## L12-ordered Fe3Pt, +2.4% biaxial strain in the (110) plane
HSE results
density of states within about 0.2 eV of the Fermi level: 0.310 states/eV per atom
spin polarisation near the Fermi level: -40.65 %
largest spin moment on one atom: 3.328 μB
observed: unstrained Fe3Pt (Pm-3m): ordered moment 2.7 μB (for Fe)

## hexagonal Rb3AgTe [P63/m, No. 176], on the lattice of Cs3AgTe
GGA-PBEsol results
remark: doubtful
density of states within about 0.2 eV of the Fermi level: 0.423 states/eV per atom